Q: What does HSE give for BiCs3CuRb2Sb (R3m)?
A: The calculated smallest direct gap is 1.488 eV.

Task: estimate the DD-r²SCANH result for AsInPd2Zr2 (I-42d).
Answer: calculated smallest direct gap 0.735 eV

Task: estimate the r²SCANh result for CaTiF6 (calcium hexafluorotitanate) (Fm-3m) (+2% biaxial strain in (001), no Poisson relaxation).
Answer: calculated smallest direct gap 6.422 eV

Task: estimate the HSE result for AlLaPbS4 (P21/m) (same cell size and shape as BaLaAlS4).
Answer: calculated smallest direct gap 3.291 eV

Task: estimate the GW (G0W0 from HSE06) result for Al2MgO6Sn (P-3m1).
Answer: calculated smallest direct gap 3.050 eV and median energy of the optical transitions 13.98 eV

Task: estimate the sX-LDA result for AlLiSe4Zn2 (I-4).
Answer: calculated smallest direct gap 2.948 eV and hole mass (harmonic mean over directions) 0.476 m_e

Task: estimate the HSE06+D3 result for XeBr2 (xenon dibromide) (I4/mmm).
Answer: calculated smallest direct gap 3.527 eV

Task: estimate the HSE06+D3 result for ordered Ga0.625Al0.375Se0.875S0.125 (P3m1) (1 GPa).
Answer: calculated smallest direct gap 1.810 eV and hole mass (harmonic mean over directions) 0.533 m_e

Task: estimate the MN12-SX result for BeNa2P2Pb (P3m1).
Answer: calculated smallest direct gap 1.407 eV

Q: What does HSE give for BiNbO4 (bismuth niobate) (Cmc21) (+1.5% biaxial strain in (001), no Poisson relaxation)?
A: The calculated smallest direct gap is 3.979 eV, the energy relative to the unstrained cell is 5.015 meV/atom and the mean in-plane stress, positive in tension is 4.300 GPa.
Experiment gives BiNbO4 (P-1) an optical gap of 3.36 eV (at an unstated temperature, by diffuse reflectance, on a polycrystal).

Q: What does HSE give for Cs3YF6 (Fm-3m)?
A: The calculated smallest direct gap is 7.910 eV.

Task: estimate the HSE result for CoIrSi2Ta2 (P-4m2).
Answer: calculated smallest direct gap 1.766 eV

Q: What does r²SCAN give for BiO9Pb2ScSn2 (Cmmm) (same cell size and shape as Ba2ScBiSn2O9)?
A: The calculated smallest direct gap is 2.445 eV.

Task: estimate the HSEsol result for LiCdInSe3 (Cm) (+1% biaxial strain in the (010) plane).
Answer: calculated smallest direct gap 1.845 eV and hole mass (harmonic mean over directions) 0.443 m_e

Task: estimate the LDA result for BCuS2 (P21) (+1.5% strain applied along the [001] axis).
Answer: calculated smallest direct gap 1.275 eV
When unstrained BCuS2 (I-42d) is measured, the band gap is 3.61 eV (powder, UV-Vis diffuse reflectance).

Task: estimate the HSE result for ZrSiSe4 (I41/a).
Answer: calculated smallest direct gap 1.025 eV

Q: What does HSE06@PBE give for Al3B2N6Y (P3m1) (10 GPa)?
A: The calculated smallest direct gap is 3.364 eV.

Task: estimate the rev-vdW-DF2 result for Sn3Ge5Se8 (P1).
Answer: calculated smallest direct gap 0.838 eV

Q: What does HSE12s give for ZrSiO4 (zirconium silicate) (Cmmm)?
A: The calculated smallest direct gap is 3.333 eV.

Task: estimate the mTASK result for ordered Ga0.75Al0.25Se0.5S0.5 (P3m1) (+2.4% [1-100] uniaxial strain, lateral dimensions fixed).
Answer: calculated smallest direct gap 2.812 eV

Q: What does LAK give for NaSbO3 (sodium antimonate) (Cmcm) (+2% [010] uniaxial strain, lateral dimensions fixed)?
A: The calculated smallest direct gap is 1.674 eV.
In experiments on unstrained NaSbO3 (ilmenite, R-3), the band gap is 3.6 eV.

Q: What does GW (G0W0 from PBE) give for RbCaH3 (rubidium calcium hydride) (Pm-3m) (+2.4% biaxial strain in (001), no Poisson relaxation)?
A: The calculated smallest direct gap is 5.865 eV.

Q: What does GGA-PBEsol give for ZnCd4S4Se (P1) (-0.5% uniaxial strain along [010])?
A: The calculated smallest direct gap is 1.013 eV.

Q: What does DSH give for K2AlH5 (P4/mmm)?
A: The calculated smallest direct gap is 5.293 eV.

Task: estimate the LDA result for LiIn2S3I (Cm) (on the lattice of LiIn2Se3I).
Answer: calculated smallest direct gap 1.113 eV

Task: estimate the r²SCAN-L result for MgCdTe2 (Amm2).
Answer: calculated smallest direct gap 1.736 eV

Q: What does HSE give for PtS6SnTi (P3m1) (+1.6% biaxial strain in (0001), no Poisson relaxation)?
A: The calculated smallest direct gap is 1.138 eV.

Task: estimate the GW (G0W0 from HSE06) result for ScGaN2 (R-3m) (on the lattice of InGaN2).
Answer: calculated smallest direct gap 3.814 eV

Q: What does HSE give for Pt2S8SnZr (C2/m)?
A: The calculated smallest direct gap is 1.708 eV.

Task: estimate the WC result for O6SnTa2 (C2/m) (biaxial ε_∥ = -1.6%, (001) plane).
Answer: calculated smallest direct gap 2.714 eV

Task: estimate the r²SCAN result for FeGaO4 (I41md) (-1.6% biaxial strain in the (001) plane).
Answer: calculated smallest direct gap 0.416 eV

Task: estimate the N12-SX result for AlAs3Ga5Sb3 (P3m1).
Answer: calculated smallest direct gap 0.309 eV